Calculations on Ni₂Se₃ (R3̄, #148) (-0.5% (0001) biaxial strain) with r2SCAN meta-GGA yield a strain normal to the (0001) plane of 0.623 %. Calculations on sodium indate (R3̄m, #166) with MS-B86bl yield a formation energy of -1.56 eV per atom. Calculations on copper monochloride (F4̄3m, #216) (in the unit cell of CuBr) with r2SCAN meta-GGA (remark: doubtful) yield a Poisson's ratio (Hill average) of 0.275. Experimentally, unstrained CuCl (zincblende, F-43m) has a Poisson's ratio of 0.396 (Hill average from single-crystal stiffnesses, ultrasonic pulse). With MACE-MPA-0 (machine-learned potential), we obtain for Sr2Cu2SiGe5 (Amm2) a formation energy of -0.32 eV per atom. With r2SCAN meta-GGA, we obtain for La₂CuP₂O (C2/m, #12) (-1.5% (001) biaxial strain) a density of states within about 0.4 eV of the Fermi level of 0.116 states/eV per atom, an energy relative to the unstrained cell of 6.441 meV/atom and a mean in-plane stress, positive in tension of -3.325 GPa. With DFT (PBEsol), we obtain for Fe₂PtNi₉ (Cmmm, #65) a volume of 11.0 Å³ per atom. With DFT (PBEsol), we obtain for Ba₂Hg₂AsSbF₂ (P4mm, #99) (remark: doubtful: the k-mesh, or the interpolation on it, may be too coarse) a lowest optical phonon at the zone centre (negative if imaginary) of 30.53 cm⁻¹. With DFT (PBEsol), we obtain for Cr₃Fe₇Ni₂Pd₂ (P4mm, #99) (remark: doubtful) a density of 9.140 g/cm³, a mean distance to the nearest neighbour of 2.478 Å, a lattice constant a of 2.530 Å, a lattice constant c of 24.90 Å and a mean distance from the Cr site to its 12 nearest neighbours of 2.489 Å. With DFT-LDA, we obtain for FeIr₃ (Pm3̄m, #221) a magnetic moment of 0.00 μB per atom. Calculations on Sc₄Pt₂PdLi (R3̄m, #166) with DFT (PBEsol) yield a theoretical band gap of 0.00 eV. With r2SCAN meta-GGA, we obtain for Ti₃Fe₄Sn (P4/mmm, #123) a formation energy of -0.08 eV per atom. Calculations on Mn₄Co₂PbSi (P4̄m2, #115) with r2SCAN meta-GGA yield a magnetic moment of 1.85 μB per atom. With SevenNet-l3i5 (machine-learned potential), we obtain for MgSc₂O₄ (Cmce, #64) (remark: without LO-TO splitting) a highest zone-center phonon of 668 cm⁻¹. Calculations on CrIr₃ (Pm3̄m, #221) with OFR2 yield a volume of 13.6 Å³ per atom. With MACE-MPA-0 (machine-learned potential), we obtain for Co2Ag3Al2 (C2/m) (-1.6% biaxial strain in the (001) plane) an energy relative to the unstrained cell of 1.956 meV/atom and a mean in-plane stress, positive in tension of -1.325 GPa. With SevenNet-l3i5+D3(BJ) (machine-learned potential), we obtain for Ga2TeSe2 (P1) a volume of 26.8 Å³ per atom. Measurements on Ga2TeSe2 (I41md) find a volume of 28.26 Å³/atom (diffraction).